* V3Ir3Ge2Si (#189): GGA-PBEsol mean density of states in a window of roughly ±0.2 eV centred on E_F 0.957 states/eV per atom, spin polarization ratio near the Fermi energy 44.37 %, largest local magnetic moment (spin contribution) 1.158 μB
* Ru3Co2Al5 (R-3m): LAK mean density of states in a window of roughly ±0.2 eV centred on E_F 0.450 states/eV per atom
* NbCo3NiAg (#160), at 6 GPa: GGA-PBEsol mean density of states in a window of roughly ±0.2 eV centred on E_F 1.061 states/eV per atom, spin polarization ratio near the Fermi energy -42.52 %, largest local magnetic moment (spin contribution) 0.795 μB
* Ti4O5 (#87), +2% isotropic strain within the (001) plane: HSE mean density of states in a window of roughly ±0.2 eV centred on E_F 0.328 states/eV per atom, E_strain 11.45 meV per atom, mean in-plane stress (negative in compression) 8.620 GPa
* TaSbRh6 (#123), uniaxial strain ε = -3.6% along [110]: WC mean density of states in a window of roughly ±0.2 eV centred on E_F 0.633 states/eV per atom
* Sc5Sb4Se (I4/m): DFT-LDA mean density of states in a window of roughly ±0.2 eV centred on E_F 0.295 states/eV per atom
* CoPd4Ni2Ag (#99): r²SCAN mean density of states in a window of roughly ±0.2 eV centred on E_F 0.946 states/eV per atom, spin polarization ratio near the Fermi energy -69.03 %, largest local magnetic moment (spin contribution) 2.216 μB
* Nb5Ir (#65), at 12 GPa: GGA-PBEsol mean density of states in a window of roughly ±0.2 eV centred on E_F 0.565 states/eV per atom
* CaCuZn2Se4 (I-42m), +2.4% uniaxial strain along [110]: vdW-DF-C09 (remark: doubtful: the average over energy may be far from the value at the Fermi level itself, and can even change the other way) mean density of states in a window of roughly ±0.2 eV centred on E_F 0.964 states/eV per atom
* fct FePt: r2SCAN-L mean density of states in a window of roughly ±0.2 eV centred on E_F 0.656 states/eV per atom, average Fermi velocity 5.129 10⁵ m/s, spin polarization ratio near the Fermi energy -45.18 %, largest local magnetic moment (spin contribution) 3.041 μB [experiment: ordered moment = 2.8 μB (for Fe, by neutron diffraction, on a bulk sample)]
* PtAgRu6 (P2/m): AM05 mean density of states in a window of roughly ±0.2 eV centred on E_F 0.920 states/eV per atom
* UIr2Si2 (#129): AM05 (remark: not the ground state) mean density of states in a window of roughly ±0.2 eV centred on E_F 1.563 states/eV per atom, spin polarization ratio near the Fermi energy 71.24 %, largest local magnetic moment (spin contribution) 1.039 μB [experiment: ordered moment = 0.1 μB (for U, neutron diffraction)]
* CrPt6As (P4/mmm): GGA-PBEsol mean density of states in a window of roughly ±0.2 eV centred on E_F 1.132 states/eV per atom, spin polarization ratio near the Fermi energy 39.52 %, largest local magnetic moment (spin contribution) 2.887 μB, m_L (most magnetic element) 0.160 μB
* MoMnGe (#189): GGA-PBEsol mean density of states in a window of roughly ±0.2 eV centred on E_F 0.682 states/eV per atom, spin polarization ratio near the Fermi energy 14.06 %, largest local magnetic moment (spin contribution) 1.531 μB
* Hf2FeSi (#63): r2SCAN+rVV10 mean density of states in a window of roughly ±0.2 eV centred on E_F 0.451 states/eV per atom, spin polarization ratio near the Fermi energy 6.44 %, largest local magnetic moment (spin contribution) 1.413 μB
* HgCdSTe (R3m), on the lattice of HgZnSTe: vdW-DF2 mean density of states in a window of roughly ±0.2 eV centred on E_F 0.080 states/eV per atom
* GeSi8C (#160), uniaxial strain ε = -1.5% along [11-20]: GFN1-xTB (tight binding) (remark: doubtful: this method may have relaxed the cell to another structure than the given one) mean density of states in a window of roughly ±0.2 eV centred on E_F 0.057 states/eV per atom, E_strain -9.071 meV per atom, uniaxial tensile stress (negative in compression) 1.238 GPa
* ordered Ga0.5Al0.5Bi (#186): rev-vdW-DF2 (remark: doubtful) mean density of states in a window of roughly ±0.2 eV centred on E_F 0.601 states/eV per atom
* YPt2Sn2 (#139): HSE mean density of states in a window of roughly ±0.2 eV centred on E_F 0.378 states/eV per atom
* NbSnPtS6 (#156), at 4 GPa: DFT-LDA mean density of states in a window of roughly ±0.2 eV centred on E_F 0.279 states/eV per atom
* VFeIrNi (#47), ε_biax = +1% in the (001) plane, all other strains zero: optB86b-vdW (remark: doubtful) mean density of states in a window of roughly ±0.2 eV centred on E_F 0.637 states/eV per atom, average Fermi velocity 3.163 10⁵ m/s, spin polarization ratio near the Fermi energy -39.69 %, largest local magnetic moment (spin contribution) 2.029 μB
* V3InN (#221): r²SCAN mean density of states in a window of roughly ±0.2 eV centred on E_F 1.393 states/eV per atom
* HfRuGe (#189): GGA-PBEsol mean density of states in a window of roughly ±0.2 eV centred on E_F 0.413 states/eV per atom
* SrNiCuZn (#160): WC mean density of states in a window of roughly ±0.2 eV centred on E_F 0.483 states/eV per atom, average Fermi velocity 5.038 10⁵ m/s